Computed values

[r2SCAN] LiTiPd2 (I4/mmm): cell volume per atom = 14.3 Å³/atom
[r2SCAN] orthorhombic AuLuS2 (Pnma): cell volume per atom = 22.7 Å³/atom
[r²SCAN+rVV10] LiAg3Te4 (Pnma): cell volume per atom = 25.8 Å³/atom
[r2SCAN] tetragonal WSi2 (I4/mmm): cell volume per atom = 13.4 Å³/atom [measured: volume 13.48 Å³/atom (diffraction)]
[r²SCAN+rVV10] rhombohedral Ag3K3As2 (R-3m): cell volume per atom = 26.9 Å³/atom [measured: volume 27.64 Å³/atom (diffraction)]
[r²SCAN+rVV10] rhombohedral Tl3PS4 (R3m): cell volume per atom = 25.2 Å³/atom [measured: Tl3PS4 (Pnma): volume 26.53 Å³/atom (diffraction)]
[r²SCAN+rVV10] hexagonal KRbTe2 (P-62m): cell volume per atom = 44.4 Å³/atom
[HSE06+D3] orthorhombic InTeI (Cmc21): cell volume per atom = 36.1 Å³/atom [measured: InTeI (P21/c): volume 38.96 Å³/atom (diffraction)]
[r2SCAN] hexagonal SnRhGdH2 (P63/mmc): cell volume per atom = 14.6 Å³/atom
[r²SCAN+rVV10] tetragonal CuLiK2Te2 (P-4m2): cell volume per atom = 27.6 Å³/atom
[r2SCAN] rhombohedral InNi3KS2 (R-3m): cell volume per atom = 20.8 Å³/atom
[r2SCAN] cubic BaNaH3 (Pm-3m): cell volume per atom = 15.3 Å³/atom
[r2SCAN] tetragonal Cu2Li (I4/mmm): cell volume per atom = 12.1 Å³/atom
[r²SCAN+rVV10] CsAu2Cd2 (I4/mmm): cell volume per atom = 27.0 Å³/atom
[rev-vdW-DF2] monoclinic CNOF5 (Cm): cell volume per atom = 14.8 Å³/atom
[r2SCAN] Cd4PdS4 (P-43m): cell volume per atom = 23.9 Å³/atom
[PBEsol] hexagonal Pd3Lu3SbAs2 (P-62m): cell volume per atom = 18.7 Å³/atom
[r2SCAN] Suzuki-type Li6MgBr8 (Fm-3m): cell volume per atom = 22.1 Å³/atom
[r2SCAN] tetragonal ZnMnCa2Sb2F2 (P-4m2): cell volume per atom = 19.9 Å³/atom
[r²SCAN+rVV10] tetragonal HgCaNa2 (P4mm): cell volume per atom = 31.5 Å³/atom
[HSE06] tetragonal TaGaSr2O6 (I4/m): cell volume per atom = 12.2 Å³/atom [measured: volume 12.27 Å³/atom (298 K, diffraction)]
[PBEsol] trigonal AgPd2H (P-3m1): cell volume per atom = 12.0 Å³/atom
[r2SCAN] tetragonal Nb9S (P4/mmm), spin-unpolarized: cell volume per atom = 17.4 Å³/atom
[r²SCAN+rVV10] cubic PtZr3 (Pm-3n): cell volume per atom = 19.9 Å³/atom